Calculated properties

Crystal & Symmetry & Case & Functional & Remark & V/N [A^3/atom] & measured \\
\hline
MnPd2PtNi4 & P4/mmm & - & PBEsol & - & 12.4 & - \\
ordered Hf$_{0.25}$Ti$_{0.75}$O$_{2}$ & Immm, #71 & - & GFN1-xTB (tight binding) & - & 9.7 & - \\
ZrTiSnS$_{6}$ & R3, #146 & - & HSE06+D3 & - & 22.2 & - \\
Ge2Si & I4/mcm & - & PBEsol & - & 17.4 & - \\
BaAl2ZrO6 & R32 & at 6 GPa & r2SCAN & - & 10.5 & - \\
ordered In$_{0.75}$Ga$_{0.25}$P$_{0.5}$As$_{0.5}$ & Amm2, #38 & - & PET-MAD-S 1.6+D3(BJ) (machine-learned potential) & - & 25.3 & - \\
W$_{4}$IrPt$_{3}$ & Fmm2, #42 & - & r2SCAN & - & 15.2 & - \\
ordered CoSbSe$_{0.25}$S$_{0.75}$ & R3, #146 & - & r2SCAN & - & 16.9 & - \\
Ti$_{2}$MnPt$_{2}$CuMg$_{2}$ & P$\bar{4}$m2, #115 & - & MACE-MPA-0 (machine-learned potential) & - & 15.3 & - \\
Sc$_{6}$C$_{3}$N$_{2}$ & R$\bar{3}$m, #166 & - & HSE06 & - & 15.3 & - \\
Ga$_{3}$In$_{3}$P$_{2}$Sb$_{4}$ & Cm, #8 & biaxially strained by -3% in the (001) plane & r2SCAN & - & 27.5 & - \\
TaNb$_{6}$MoC$_{4}$ & P3m1, #156 & - & r2SCAN & - & 13.9 & - \\
hexagonal Laves phase Mn$_{2}$Co$_{3}$Ge & P6$_{3}$/mmc, #194 & biaxially strained by -0.5% in the (11$\bar{2}$0) plane & r2SCAN & - & 12.7 & - \\
C20H16 & P-1 & at 4.5 GPa & rVV10 & doubtful: the cell isn't fully relaxed & 7.6 & C20H16 (P-1) at ambient pressure: volume 9.36 Å³/atom (143 K, diffraction) \\
CSe$_{2}$ & P4$_{2}$/mnm, #136 & at 0.5 gigapascals & rVV10 & - & 27.8 & - \\
Ga$_{2}$Al$_{5}$As$_{4}$Bi$_{3}$ & R3m, #160 & - & r2SCAN+SOC & - & 26.6 & - \\